At the optB88-vdW level, LaOBr [P4/nmm] shows a volume of 21.7 Å³ per atom. As measured, LaOBr (P4/nmm) has a volume of 21.07 Å³/atom (diffraction).
At the PET-OMat-S (machine-learned potential) level, WCoPt [Imm2, no. 44] (uniaxial [010] strain of +2%) shows a volume of 14.0 Å³ per atom.
According to DFT-HSE06, NbMo2W [Ama2, no. 40] has a volume of 16.3 Å³ per atom.
At the rev-vdW-DF2 level, ordered Cs0.25Li0.75Cl [Cmmm, no. 65] shows a volume of 23.7 Å³ per atom.